Computed values

compound	space group	case	measured	functional	volume [Å³/atom]
Al3BN2P2	P-4m2	-	-	AM05	12.8
wurtzite CdS	-	+1% uniaxial deformation along [0001]	unstrained CdS (P63mc): volume 25.12 Å³/atom (diffraction)	r²SCAN+D3(BJ)	25.1
rhombohedral SnGe4Se4Te	R3m	biaxially strained by -0.75% in the (0001) plane	-	SevenNet-l3i5 (machine-learned potential)	25.7
orthorhombic Sc2B3N5	Imm2	-	-	PBEsol	8.1
CuAlSeTe	I212121	-	-	LDA	23.3
tetragonal K2CaCdSb2	P-4m2	-1.2% uniaxial deformation along [100]	-	PBEsol	33.3
KCdYF6	P312	-	-	r²SCAN+D3(BJ)-ATM+SOC	17.9
monoclinic CaCuBiTe3	P2_1/m	-	-	PBEsol	29.2
tetragonal TiNbMoZn	P4mm	-3% uniaxial deformation along [001]	-	PET-OMat-S (machine-learned potential)	16.1
tetragonal CdSiP2	I-42d	0.5 GPa	-	PET-OMAD-S (machine-learned potential)	20.8
rhombohedral LaAuO2	R-3m	4 GPa	-	vdW-DF-C09	18.5
cubic MgSn3	Pm-3m	-	-	vdW-DF-cx	25.9
Ta2Nb3W	R-3m	-	-	PET-OMat-S (machine-learned potential)	18.6
V8Au	I4/mmm	+2% biaxial strain in the (001) plane	-	HSE12	13.6
cubic ZrV3	Fm-3m	-	-	LDA	14.5
orthorhombic H5NCl2	Imm2	4 GPa	-	HSE06+D3	11.7
Bi4TeSe5	Cm	-	-	rVV10	31.0
cubic NbTa2	Fd-3m	-	-	r2SCAN	18.8
hexagonal Ti5In	P-62m	-	-	HSE06	17.7
tetragonal RuPd2NiGe2	P-4m2	+1.5% uniaxial deformation along [001]	-	HISS	14.1
HfZrTiS6	Cm	+1.2% uniaxial strain along [010]	-	rVV10	22.0
tetragonal GaAlN2	I-42d	biaxially strained by +1.6% in the (100) plane	-	PBEsol	11.1
tetragonal In2SeI4	I4/mmm	-	-	r2SCAN	41.5
tetragonal Sc3ZnAl2	P4/mmm	biaxially strained by -3% in the (110) plane	-	HSEsol	17.7
V3Mo3Al2C4	P3m1	-	-	r2SCAN	11.7
orthorhombic Ca2BiSb2	Immm	-	-	PBEsol+D3(BJ)	27.9
hexagonal Hf2Zr2Al3	P6/mmm	-	-	PBEsol	19.0
cubic Sn3InO	Pm-3m	biaxially strained by -1% in the (001) plane	-	SevenNet-l3i5 (machine-learned potential)	23.1
monoclinic In2Se2BrI	Cm	-	-	r²SCAN+D3(BJ)	33.1
rhombohedral CdSnAsSb	R3m	-	-	BEEF-vdW	33.6
PbSi3CGe3	Pmm2	+3.6% biaxial strain in the (100) plane	-	PET-MAD-S 1.6 (machine-learned potential)	21.5
AlB2-type VB2	-	-	volume 7.93 Å³/atom (295 K, diffraction)	PBEsol	7.7